Simulation summary

Crystal	Symmetry	Method	Calculated E_gap [eV]	observed
AgLiMg	I4mm, no. 107	PBEsol	0.00	-
BBe2ClO5	C2, no. 5	r²SCAN+rVV10	3.86	-
cubic GeTe	Fm-3m, no. 225	HSE06	0.39	GeTe (amorphous): optical gap 0.7 eV (298 K, Tauc gap)
KBa2Si2Cl	Cmmm	PBEsol	0.00	-
O4Rb2Te	P4122, no. 91	r²SCAN	2.84	-
wolframite-type ScTaO4	P2/c	GW (G₀W₀@r²SCAN)	6.29	-
TiSnO4	I-4m2	HSE06	3.97	-
LiO6SbW	Pbcn, no. 60	HSE06	3.20	-
Mg2O8Te3	C2/c, no. 15	HSE06	4.92	-
F3K	I4/mcm, no. 140	HSE06	4.79	-
Ar3Hg	P63/mmc	r²SCAN+D3	3.87	-
CNb2O2	P-3m1, no. 164	r²SCAN+rVV10	0.00	-
NeP2	P63/mmc, no. 194	r²SCAN+D4	2.09	-
Na2PdO3	C2/m	HSE06	2.75	-
As4B2O25Si8	R3, no. 146	r²SCAN+rVV10	4.81	-
AgI4Sb	C2/m, no. 12	HSE06+D3	1.92	-
AsO3Th2	C2/m, no. 12	HSE06	1.36	-
HO2Rh	R3m, no. 160	r²SCAN+rVV10	1.52	-
CaHgNa2	P4mm, no. 99	r²SCAN+rVV10	0.00	-
GeNi2SiSr	I4mm, no. 107	PBEsol	0.00	-
AsLiZn	Pnma, no. 62	HSE06+D3	1.06	AsLiZn (F-43m): band gap 1.51 eV (300 K, optical absorption edge)
AlBiO3	P4mm, no. 99	HSE06	2.96	-
GeInLiTe4	I-4, no. 82	r²SCAN+rVV10	1.05	-
GeO4Zn2	I-42d, no. 122	HSE06	3.89	GeO4Zn2 (R-3): band gap 4.4 eV (powder, diffuse reflectance)